DFT results

Task: estimate the HSE06 result for ordered W0.5Mo0.5Te2 (Pmmn, orthorhombic).
Answer: calculated least direct gap 1.43 eV and calculated band gap with spin-orbit coupling 1.09 eV

Q: What does HSE06 give for Hf2Ta2O9 (Ima2)?
A: The calculated least direct gap is 4.25 eV.

When TiO2 (anatase, I41/amd) is measured, the smallest direct gap is 3.5 eV.
Task: estimate the HSE06 result for TiO2 (Pbcn, orthorhombic).
Answer: calculated least direct gap 3.60 eV

Task: estimate the HSE06 result for Rb2Cu2HfSe4 (P42/mcm, tetragonal).
Answer: calculated least direct gap 3.14 eV

When AlSb (F-43m) is measured, the band gap is 1.6 eV (300 K). When AlSb (phase not stated) is measured, the smallest direct gap is 2.3 eV (0 K, at zone centre).
Q: What does HSE06 give for AlSb (P63mc, hexagonal)?
A: The calculated least direct gap is 1.77 eV and the calculated band gap with spin-orbit coupling is 1.48 eV.

Task: estimate the HSE06 result for Ba4Sc2Hf2O11 (I4/mmm, tetragonal).
Answer: calculated least direct gap 3.53 eV

Task: estimate the HSE06 result for Gd2NH3 (Pn-3m, cubic).
Answer: calculated least direct gap 0.63 eV, calculated band gap with spin-orbit coupling 0.56 eV, density 7.10 g/cm³ and energy above competing phases 147 meV/atom

Task: estimate the HSE06 result for (CO2)(SO2F2) (Cmm2, orthorhombic).
Answer: calculated least direct gap 7.82 eV

In experiments on Cu2SiS3 (Cc), the band gap is 2.56 eV (powder).
Task: estimate the HSE06 result for Cu2SiS3 (Imm2).
Answer: calculated least direct gap 1.18 eV

Task: estimate the HSE06 result for ZnB12C2 (Imma, orthorhombic).
Answer: calculated least direct gap 1.80 eV

Task: estimate the HSE06 result for Na2B5C2N3 (C2221, orthorhombic).
Answer: calculated least direct gap 2.49 eV

Task: estimate the HSE06+D3 result for Rb7AsS2 (Cmcm, orthorhombic).
Answer: calculated least direct gap 1.23 eV, calculated band gap with spin-orbit coupling 1.21 eV, density 3.46 g/cm³ and energy above competing phases 14 meV/atom

Task: estimate the HSE06 result for CsSe3S3 (P-1, triclinic).
Answer: calculated least direct gap 2.06 eV

Q: What does HSE06 give for U3(BO3)2Cl12 (R-3)?
A: The calculated least direct gap is 2.96 eV and the calculated band gap with spin-orbit coupling is 2.70 eV.

Q: What does HSE06 give for Ge17Se2 (P-3m1, trigonal)?
A: The calculated least direct gap is 0.78 eV.

Task: estimate the HSEsol result for Cu2Al2Si3P4Se4 (P-4, tetragonal).
Answer: calculated least direct gap 1.84 eV, density 3.92 g/cm³ and energy above competing phases 35 meV/atom

Task: estimate the HSE06 result for TiNbO3(PO4) (Pc, monoclinic).
Answer: calculated least direct gap 4.10 eV

Task: estimate the HSE06 result for Cd6SnSe8 (F-43m).
Answer: calculated least direct gap 0.91 eV

Q: What does HSE06 give for KAu (P213, cubic)?
A: The calculated least direct gap is 2.17 eV and the calculated band gap with spin-orbit coupling is 1.68 eV.

Q: What does HSE06 give for Ac3BiSc2S6 (Cmc21, orthorhombic)?
A: The calculated least direct gap is 0.97 eV and the calculated band gap with spin-orbit coupling is 0.58 eV.

Task: estimate the HSE06 result for Y2Zr5O13 (P-1, triclinic).
Answer: calculated least direct gap 5.64 eV and calculated band gap with spin-orbit coupling 5.57 eV

Task: estimate the HSE06 result for GaHfSe3 (C2/m, monoclinic).
Answer: calculated least direct gap 1.21 eV and calculated band gap with spin-orbit coupling 1.09 eV

Task: estimate the HSE06 result for Na2ZnSiO4 (Pc, monoclinic).
Answer: calculated least direct gap 5.30 eV

Measurements on GaSb0.5As0.5 (alloy, F-43m) find a band gap of 0.81 eV.
Task: estimate the HSE06 result for chalcopyrite-ordered GaSb0.5As0.5.
Answer: calculated least direct gap 1.07 eV and calculated band gap with spin-orbit coupling 0.90 eV